Q: What does HSE06 give for cubic intermetallic CaLaCoGa [F-43m, #216] (remark: not the ground state)?
A: The computed Eg is 0.00 eV.

Task: estimate the HSE06 result for tetragonal intermetallic ScHfAu2 [I4/mmm, #139] (constrained to the ScHfIr2 lattice).
Answer: D(E) averaged from about 0.2 eV below to about 0.2 eV above EF 0.652 states/eV per atom and ⟨vF⟩ 5.580 10⁵ m/s

Task: estimate the LDA result for cubic Na3TeF [Pm-3m, #221] (-0.8% (001) biaxial strain).
Answer: strain energy 0.628 meV/atom and average in-plane stress (tensile positive) -0.673 GPa

Task: estimate the MACE-MPA-0+D3(BJ) (machine-learned potential) result for rhombohedral tetraarsenic triselenide [R-3m, #166].
Answer: second-order elastic constant C44 31.45 GPa and ν (Hill average) 0.300

Task: estimate the HISS result for tetragonal dizirconium silicide [I4/mcm, #140] (constrained to the Zr2Ge lattice).
Answer: D(E) averaged from about 0.2 eV below to about 0.2 eV above EF 0.370 states/eV per atom

Q: What does r2SCAN give for trigonal ordered Cd0.5Hg0.25Zn0.25Te [P3m1, #156]?
A: The computed Eg is 0.58 eV.

Q: What does PBEsol on HSE06 bands+SOC give for rhombohedral ordered In0.25Ga0.25Al0.5N [R-3m, #166]?
A: The directionally averaged electron mobility at 300 K is 466.1 cm2/V·s, the electron mobility perpendicular to the c axis at 300 K is 437.9 cm2/V·s, the 300 K electron mobility along the crystallographic c-axis is 522.8 cm2/V·s, the average electron mobility in the strained plane at 300 K is 437.9 cm2/V·s, the μe at 300 K (⊥ strained plane) is 522.8 cm2/V·s and the directionally averaged hole mobility at 300 K is 53.60 cm2/V·s.

Task: estimate the vdW-DF-cx result for hcp ruthenium.
Answer: volume per atom 13.5 A^3/atom
Measurements on Ru (P63/mmc) find a volume of 13.57 Å³/atom (diffraction).

Q: What does PBEsol give for AlY4Ga3 [P4/mmm]?
A: The lowest zone-center optical phonon frequency (negative if imaginary) is 56.03 1/cm, the phonon-limited basal-plane resistivity at 300 K is 21.39 μΩ·cm, the phonon-limited resistivity along the c axis at 300 K is 21.72 μΩ·cm, the electron-phonon coupling constant λ is 0.240 and the conduction-electron mean free path at 300 K is 10.80 nm.

Q: What does HISS give for tetragonal intermetallic Ag2CoAl3 [P4/mmm, #123] (constrained to the Ir2CoAl3 lattice) (remark: without LO-TO splitting)?
A: The highest Γ-point phonon frequency is 476 1/cm.

Task: estimate the PBEsol result for rhombohedral CGeSi8 [R3m, #160].
Answer: D(E) averaged from about 0.2 eV below to about 0.2 eV above EF 0.094 states/eV per atom, shear modulus (VRH average) 56.52 GPa, Hill-averaged Young's modulus 141.8 GPa, second-order elastic constant C11 162.8 GPa, second-order elastic constant C12 60.69 GPa and second-order elastic constant C13 50.44 GPa

Task: estimate the vdW-DF2 result for monoclinic TiSiTa2C4 [P2/m, #10].
Answer: volume per atom 11.0 A^3/atom